Calculated properties

Compound  Space group  System  Theory  Remark  Result  measured
B3Al3N5P  P3m1  -  DFT (PBE)  -  D_calc 3.158 g cm⁻³; mean nearest-neighbour distance 1.706 Å; a-axis lattice constant 2.972 Å; c-axis length 14.73 Å; mean first-shell distance ⟨R⟩ for the B site 1.716 Å  -
cubic HgF2  -  -  DFT (LDA)  without LO-TO splitting  highest Γ-point phonon frequency 249 1/cm  -
NbMoAl4  F222  at a pressure of 5 GPa  revTPSS  -  theoretical E_gap 0.0 eV  -
WTaS4  Pm  same cell size and shape as WReS4  DFT (LDA)  -  electronic DOS in a window of about ±0.4 eV centered on the Fermi energy 0.424 states/eV per atom  -
W3S4Se2  -  2D slab, +3% equibiaxial in-plane strain  MACE-MPA-0 (machine-learned potential)  -  E_strain 23.13 meV atom⁻¹; mean normal membrane stress (tension positive) 3.861 N/m  -
SnSi7  P-43m  +1% biaxial strain in the (001) plane  revPBE  -  theoretical E_gap 0.2 eV  -
WMo2S4Se2  Cm  -0.75% uniaxial strain along [010]  PET-OMat-S+D3(BJ) (machine-learned potential)  -  V/N 18 Å3/atom  -
NiCoSeTe  -  2D slab  DFT (PBE)  -  spin polarization around the Fermi energy 33.72 %; highest spin moment of any atom 1.273 Bohr magnetons  -
Tl8WSSe6  P3m1  -  rVV10  -  E_f 0.1 eV per atom  -
V2SSe2  P-3m1  -  PBE+D3(BJ)  -  E_f -0.4 eV per atom  -
PbSiCSn  P3m1  -  vdW-DF-C09  doubtful: it includes the strain energy of another functional's geometry  E_f 0.4 eV per atom  -
TaMoS3Se  P-3m1  uniaxial [11-20] strain of -1.2%  PBE+D3(BJ)  -  electronic DOS in a window of about ±0.4 eV centered on the Fermi energy 0.337 states/eV per atom; E_strain 1.663 meV atom⁻¹; applied uniaxial stress (σ > 0 for tension) -2.268 GPa  -
Li2FeCoO4  I-4m2  -  DFT (PBEsol)  -  electronic DOS in a window of about ±0.2 eV centered on the Fermi energy 0.625 states/eV per atom; spin polarization around the Fermi energy -53.48 %; energy per atom referenced to the C2/m structure 25.47 meV atom⁻¹  -
TaNbV2O10  Pm  -  DFT (r2SCAN)  -  me* 2.48 mₑ  -
Ag2Ti7Cr2O19  C2/m  -  DFT (r2SCAN)  -  net magnetization 0.1 μB per atom  -
Ge2SiC  P3m1  -1.5% (0001) biaxial strain  PET-MAD-S 1.6 (machine-learned potential)  -  E_strain 5.031 meV atom⁻¹; average in-plane stress (tensile positive) -3.321 GPa  -
InAlPAs  Pmm2  at a pressure of 1 GPa  GW (G0W0@PBE)  -  theoretical E_gap 1.5 eV  -
rock salt LiH  -  -1% (001) biaxial strain  DFT (PBEsol)  without LO-TO splitting  highest Γ-point phonon frequency 669 1/cm  unstrained LiH (Fm-3m): highest zone-centre phonon 590.4 cm⁻¹ (zone-centre TO phonon)
Pb4C3Ge  P3m1  -  r2SCAN+rVV10  doubtful: it includes the strain energy of another functional's geometry  E_f 1.2 eV per atom  -
Au2Zn  Fd-3m  -  DFT (r2SCAN)  -  V/N 19 Å3/atom  -
LaYS3  P3m1  -  MACE-MPA-0+D3(BJ) (machine-learned potential)  -  C44 40.28 GPa; Poisson's ratio (Voigt–Reuss–Hill average) 0.380; speed of sound (longitudinal, polycrystalline) 4.546 km s⁻¹; shear sound speed (polycrystalline) 2.000 km s⁻¹; elastic-constant Debye temperature TD 231.5 K  -
Ba2ZrHfO6  P4/mmm  started as P4mm  MACE-MPA-0 (machine-learned potential)  -  V/N 15 Å3/atom  -
CuFeP  P-62m  -  DFT (PBE)  -  V/N 12 Å3/atom  -
zinc blende TaC  -  -  DFT (r2SCAN)  -  E_f -0.3 eV per atom  TaC (Fm-3m): formation enthalpy -144.1 kJ/mol (compiled thermochemical value)